DFT results

AgAsPb (#131) was studied in SevenNet-0 (machine-learned potential), where its elastic constant C11 equals 98.70 GPa, its elastic constant C12 equals 21.63 GPa, its elastic constant C13 equals 19.54 GPa, its elastic constant C33 equals 24.01 GPa and its elastic constant C44 equals -4.81 GPa.

rutile HfO2 (P42/mnm) was studied in DFT-PBEsol, where its softest optical mode frequency at q = 0 (negative if unstable) equals 96.33 cm^-1 and its average ε∞ equals 4.724. As measured, HfO2 (phase not stated) has an electronic permittivity of 4 (from refractive index squared).

Within DFT-PBEsol, Si-III is found to have a V/N of 18 A^3/atom. When Si (Ia-3) is measured, the volume is 18.26 Å³/atom (diffraction).

Al2AsP (#160) (ε_[0001] = +3%, uniaxial) was studied in GW (G0W0 from PBE), where its calculated lowest direct bandgap equals 2.908 eV.

Within PBE+D4, MgS4Zn3 (#6) is found to have a calculated lowest direct bandgap of 2.438 eV. Measurements on Zn0.75Mg0.25S (alloy, P63mc) find a band gap of 3.95 eV (film, 300 K, optical transmission).

Within PBE+D3(BJ), AsCdClMn (#156) (at the lattice parameters of CdZnAsCl) is found to have a largest local magnetic moment (spin contribution) of 4.206 Bohr magnetons.

CdZnW2O8 (P2) was studied in PET-MAD-S 1.6 (machine-learned potential), where its B0 equals 133 GPa.

Within CHGNet 0.3.0 (machine-learned potential), YPtBi (F-43m) is found to have a V/N of 26 A^3/atom.

O5SbTa (#107) (P = 12 GPa) was studied in LAK, where its calculated lowest direct bandgap equals 2.211 eV.

O5PbS2 (#14) (+1% (001) biaxial strain) was studied in DFT-PBEsol, where its first-shell Pb bond distance (max.) equals 3.178 Å and its relative change in the (001) interplanar spacing equals -0.227 %.

Within PET-OMAD-S (machine-learned potential), NbScTe2 (#164) (remark: without LO-TO splitting) is found to have a highest phonon wavenumber at q = 0 (without LO–TO splitting) of 231 cm^-1.

BrClLi6O2 (#123) was studied in r2SCAN+D4, where its V/N equals 12 A^3/atom.

CuPt-ordered AsIn2P (-1.5% (0001) biaxial strain) was studied in DFT-PBE, where its softest optical mode frequency at q = 0 (negative if unstable) equals 46.90 cm^-1.

Within DFT (r2SCAN), MoS2Se2W (#187) is found to have an electron effective mass of 0.50 m₀.

SnCdSSe (Pmc21) (on the lattice of SnGeSSe) was studied in r2SCAN+rVV10, where its calculated band gap equals 0.0 eV.

Within PET-OMat-S (machine-learned potential), AuCuTe (#63) is found to have a V/N of 23 A^3/atom.